formula, symmetry, system, functional, remark, result, lab value
MgNbNi2, "Fm-3m, cubic", -, HISS, -, volume 13.7 Å³ per atom, -
BeCdHg4Zn2Te8, Cm, at 1 GPa, PBEsol, doubtful: the gap is so narrow that the bands may be crossed or inverted, calculated E_gap 0.06 eV, -
Ti3VS6Se2, "P3m1, trigonal", -, r2SCAN, -, density of states N(E) averaged over approximately EF ± 0.4 eV 0.402 states/eV per atom; spin polarization ratio near the Fermi energy 5.47 %; largest atomic spin magnetic moment 1.032 Bohr magnetons, -
Ca2NdRuO6, "Fm-3m, cubic", using the Ba2NdRuO6 cell parameters, SOGGA11, doubtful, net magnetic moment μ 0.01 μ_B/atom, -
WCr4, "I4/m, tetragonal", -, MACE-MPA-0 (machine-learned potential), without LO-TO splitting, highest Γ-point phonon frequency 314 1/cm, -
BaCdAsF, P4/nmm, -, PBEsol, -, E_f -1.89 eV per atom, -
AgNi2VS4, "P-42m, tetragonal", ε_biax = +2% in the (001) plane, HSE06, -, largest atomic spin magnetic moment 0.902 Bohr magnetons, -
Hf2ZrN2, "R3m, rhombohedral", -, LDA, -, volume 13.4 Å³ per atom, -
UNiGa5, "P4/mmm, tetragonal", -, PBEsol, not the ground state, E_f -0.32 eV per atom, -
ordered MgS0.5Te0.5, "I-42d, tetragonal", -, GW (G0W0@r2SCAN), -, calculated minimum direct band gap 4.177 eV, -
Au2B2S2TeSe, C2, -, MACE-MPA-0 (machine-learned potential), -, volume 19.6 Å³ per atom, -
BaSrMnVO6, "F-43m, cubic", -, optB88-vdW, -, density of states N(E) averaged over approximately EF ± 0.2 eV 0.222 states/eV per atom; spin polarization ratio near the Fermi energy -63.08 %; largest atomic spin magnetic moment 2.168 Bohr magnetons, -
NiWO4, "P2/c, monoclinic", -, PBEsol, not the ground state, largest atomic spin magnetic moment 1.528 Bohr magnetons, "ordered moment 2.25 μB (for Ni, by neutron diffraction, on a single crystal)"
UCd2O5, "C2/c, monoclinic", "under biaxial strain of +3% in the (001) plane, other dimensions fixed", PET-MAD-S 1.6 (machine-learned potential), -, total energy per atom referenced to zero strain 19.37 meV/atom; average of the two in-plane principal stresses (tension taken as positive) 6.796 GPa, -
Sc4AsTe3, Cmmm, -, PBEsol, -, E_f -1.26 eV per atom, -
BaCdCu2P2, "P-3m1, trigonal", -, HSE06, -, calculated E_gap 0.00 eV, -
Mn3Pt5, "P2/m, monoclinic", -, HISS, -, calculated E_gap 0.00 eV, -
Mn4CuTe8, "F-43m, cubic", -, mBEEF, -, net magnetic moment μ 1.02 μ_B/atom, -
gamma′-TaCo3, -, uniaxially strained by +1.5% along [111], rMS-RPBEl, -, volume 11.8 Å³ per atom, unstrained TaCo3 (Pm-3m): volume 12.36 Å³/atom (diffraction)
Pd2SnS6, "C2/m, monoclinic", using the Pd2GeS6 cell parameters, r2SCAN+D3(BJ), -, conduction-band effective mass 0.67 m₀, -
HfCoC2, "P4/nmm, tetragonal", -, PBEsol, -, reflectance R at λ = 589 nm 50.35 %; RI at 589 nm 3.385; RI at 193 nm 1.806, -
MnFeAu4Pd3, "P1, triclinic", -, r2SCAN, -, net magnetic moment μ 0.91 μ_B/atom, -
VPt3Se4Te4, P3m1, spins alternating (10-10) planes, HSE06+D3(BJ), -, density of states N(E) averaged over approximately EF ± 0.4 eV 0.193 states/eV per atom; largest atomic spin magnetic moment 1.901 Bohr magnetons, -
ordered Mo0.75W0.25Se3, "Cm, monoclinic", -, LDA, doubtful: it includes the strain energy of another functional's geometry, E_f -0.03 eV per atom, -